Calculated properties

Crystal, Symmetry, Case, Method, Remark, Result, lab value
ScInN2, "Cm, No. 8", -, LDA, -, me* 0.25 m₀, -
Pb2AlNbO6, "P4/mmm, No. 123", -, PBE, -, theoretical electronic band gap 0.8 eV, -
orthorhombic nickel germanide, "Pnma, No. 62", uniaxial strain ε = -1.6% along [100], CHGNet 0.3.0 (machine-learned potential), -, atomic volume 14 Å³/atom, unstrained NiGe (Pnma): volume 13.40 Å³/atom (diffraction)
ZrNbFe2, "Amm2, No. 38", -, PET-OMat-S (machine-learned potential), doubtful: it relaxed to a cell whose proportions differ from the given one's by over 8%, E_form 0.0 eV per atom, -
W2VN3, "P-6, No. 174", constrained to the Ta2VN3 lattice, PBEsol, doubtful, total magnetic moment per atom 0.1 μ_B/atom, -
Rb4CoAuC4, P-3m1, -, MACE-MPA-0 (machine-learned potential), -, modulus of rigidity (Hill average) 14.56 GPa; aggregate Young's modulus Y (VRH) 37.52 GPa; elastic constant C11 31.18 GPa; elastic constant C12 14.21 GPa; elastic constant C13 5.29 GPa; elastic constant C33 227.6 GPa, -
SrMg2F6, "P-3m1, No. 164", -, SevenNet-l3i5 (machine-learned potential), -, atomic volume 12 Å³/atom, -
NbTaC2, "R-3m, No. 166", -, PBEsol, -, DOS within ~0.2 eV of EF 0.335 states/eV per atom; mean Fermi speed 7.540 10⁵ m/s, -
TiVO4, "P21/m, No. 11", -, PBE, -, total magnetic moment per atom 0.2 μ_B/atom, -
HfMoS5, I4mm, at 2 GPa, PBE, -, atomic volume 34 Å³/atom, -
MgZn7S8, P3m1, -, MACE-MPA-0 (machine-learned potential), -, atomic volume 21 Å³/atom, -
HfTiC2, "P4/mmm, No. 123", -, PBE, -, E_form -0.9 eV per atom, -